First-principles data

crystal, space group, system, functional, remark, result, measured
V7Mn3O10, P2/m, -, r2SCAN+rVV10, -, average volume per atom 9.9 Å³ per atom, -
La6C2Cl7, C2/m, -, r2SCAN+rVV10, -, total magnetic moment per atom 0.00 Bohr magnetons per atom, -
InAgTe2, Ima2, -, r2SCAN, -, average volume per atom 34.2 Å³ per atom, InAgTe2 (I-42d): volume 33.02 Å³/atom (diffraction)
CrNiAc2O6, I4/m, -, r2SCAN+U, -, formation energy from the elements -2.86 eV per atom, -
FeMn2K2S4, Ccc2, -, PBE, -, average volume per atom 22.0 Å³ per atom, -
GaCuSe2, Pna21, -, r2SCAN, -, total magnetic moment per atom 0.00 Bohr magnetons per atom, -
YbRbSe2, R-3m, -, r2SCAN+rVV10, -, elastic shear modulus 22 GPa; elastic modulus (E) 55 GPa, -
H3SCl, R3m, -, r2SCAN+D4, -, formation energy from the elements -0.36 eV per atom, -
Rb2Te2, Cmmm, -, r2SCAN+rVV10, -, formation energy from the elements -1.00 eV per atom, -
Cu2Sr5F12, I4/mmm, -, DD-r2SCANH with spin-orbit coupling, -, DD-r²SCANH Eg(min. direct) − Eg(fundamental) 0.00 eV, -
Ca2Au4CdSn, Amm2, -, r2SCAN, -, formation energy from the elements -0.60 eV per atom, -
Be2MgN2, I4/mcm, -, HSE06, -, calculated energy gap 3.27 eV, -
VMo3H4, P63/mmc, -, r2SCAN, -, density ρ 8.38 g/cm^3; energy above the convex hull of competing phases 89 meV per atom; cohesive energy 3.88 eV per atom; electronic DOS g(EF) 0.57 per eV per atom, -
MnCu2O4, Imma, compare: mixture, PBEsol against the same mixture, -, energy above the competing phase assemblage at the GGA-PBEsol level 27 meV per atom, -
Al2BeS4, Fd-3m, -, HSEsol, -, average volume per atom 16.1 Å³ per atom, -
InSb2S4Cl, C2/m, -, HSE06, -, calculated energy gap 2.20 eV, band gap 1.8 eV (UV-vis diffuse reflectance)
SnPtTm, P-62m, -, PBE, -, bulk modulus B0 113 GPa, -
GaSiCl3, P2/m, -, HSE06, -, calculated direct band gap 1.78 eV, -
AlBO3, Pbca, -, an optimally tuned hybrid, -, calculated energy gap 10.71 eV, -
Cr2CsF5, Cmmm, -, r2SCAN+U, -, maximum on-site magnetic moment 3.06 μ_B; saturation magnetisation μ_0M_s 0.00 T; FM stabilisation energy against the most favourable competing order -23.3 meV per magnetic atom, -
AuI2, C2/c, -, r2SCAN, -, total magnetic moment per atom 0.00 Bohr magnetons per atom, -
Zn2P2S6, C2/m, -, r2SCAN, the crystal is unstable, energy liberated on incorporation of O2 6.37 eV per molecule, -
SmLiSe2, R-3m, -, r2SCAN+rVV10, -, formation energy from the elements -1.94 eV per atom, -
MoF3, R-3, -, r2SCAN+U, -, average volume per atom 15.0 Å³ per atom, MoF3 (Pm-3m): volume 14.81 Å³/atom (diffraction)
BiTaO4, I41/a, -, r2SCANh, -, calculated direct band gap 4.72 eV; density ρ 9.47 g/cm^3; energy above the convex hull of competing phases 77 meV per atom, "BiTaO4 (P-1): band gap 2.77 eV (powder, UV-visible diffuse reflectance); BiTaO4 (phase not stated): density 9.149 g/cm³ (from XRD lattice parameters)"
KHSO4, P212121, -, r2SCAN, -, calculated direct band gap 6.31 eV, -
Rb2NaVO4, I-4, -, r2SCAN, -, formation energy from the elements -2.33 eV per atom, -
Ag6Cs12F19, P-1, -, r2SCAN, the magnetic order is undecided, maximum on-site magnetic moment 0.16 μ_B; saturation magnetisation μ_0M_s 0.01 T; magnitude of the spin polarization at the Fermi level 95 %; FM stabilisation energy against the most favourable competing order 0.0 meV per magnetic atom, -
Bi2CaS4, R-3m, -, r2SCAN, -, total magnetic moment per atom 0.00 Bohr magnetons per atom, -
CsGa4As3S2, P-4m2, -, r2SCAN+rVV10, -, density ρ 4.85 g/cm^3; cohesive energy 3.55 eV per atom, -
PdMg3, P63/mmc, -, PBE, -, calculated energy gap 0.00 eV, -
D022-ordered Ni3Cr, -, -, r2SCAN, -, average volume per atom 10.9 Å³ per atom, -